According to r²SCAN, La3In4Ge [I4/mcm, #140] has a volume of 28.7 Å^3/atom.
At the r²SCAN+rVV10 level, LiYCu4Te4 [P2/m] shows a volume of 22.0 Å^3/atom.
At the r²SCAN level, CsBiO2 [C2/c, #15] shows a volume of 24.6 Å^3/atom.
According to r²SCAN+rVV10, KNb6S8 [P-3, #147] has a volume of 18.2 Å^3/atom.
At the r²SCAN+rVV10 level, CeCl2F6 [Immm, #71] shows a volume of 16.2 Å^3/atom.
According to r²SCAN+rVV10, LiLuI3 [P6322, #182] has a volume of 32.2 Å^3/atom.
According to r²SCAN, LaTh2 [P-3m1, #164] has a volume of 33.5 Å^3/atom.
Measurements on Ag2O (Pn-3m) find a volume of 17.98 Å³/atom (diffraction). At the r²SCAN level, Ag2O [P42/mnm, #136] shows a volume of 15.8 Å^3/atom.
At the r²SCAN level, MgNbB4 [P6/mmm, #191] shows a volume of 9.4 Å^3/atom.
According to r²SCAN+rVV10, PbSn [P4/mmm, #123] has a volume of 28.8 Å^3/atom.
At the r²SCAN level, Ca2PdC3 [P-3m1, #164] shows a volume of 18.9 Å^3/atom.
At the r²SCAN level, NbGaGe [Fdd2, #43] shows a volume of 16.3 Å^3/atom.